We ran PBE on BrNPd₂ (P4₂) and found that its calculated band gap is 0.0 eV.
We ran PBEsol on HfO₅W (C2) (+3.6% equibiaxial strain in (100)) and found that its volume is 13 Å3/atom.
We ran SevenNet-l3i5 (machine-learned potential) on SnGeTe2 (P2/m) (P2/m order) and found that its formation energy from the elements is -0.2 eV/atom.
When In₇Sb (P6̄m2) is calculated with PBEsol (remark: doubtful), the DOS near EF (about ±0.2 eV) is 0.512 states/eV per atom.
We ran PET-MAD-S 1.6 (machine-learned potential) on Al₂B₂N₃Sb (Amm2) (P = 16 GPa) and found that its volume is 11 Å3/atom.
When GaInO₆Zn₃ (R3m) (under uniaxial strain of +3% in the [0001] direction, other dimensions fixed) is calculated with LDA, the electron effective mass is 0.14 mₑ. Experimentally, unstrained GaInO6Zn3 (R-3m) has an electron mass of 0.2 m_e (Seebeck coefficient against carrier density).
We ran LDA on CoLa₂P₂Se (P6̄m2) and found that its calculated band gap is 0.0 eV.
We ran r2SCAN on Al₂RhRu (P4/mmm) and found that its DOS near EF (about ±0.2 eV) is 0.337 states/eV per atom and its mean magnitude of the group velocity on the Fermi surface is 6.755 10⁵ m/s.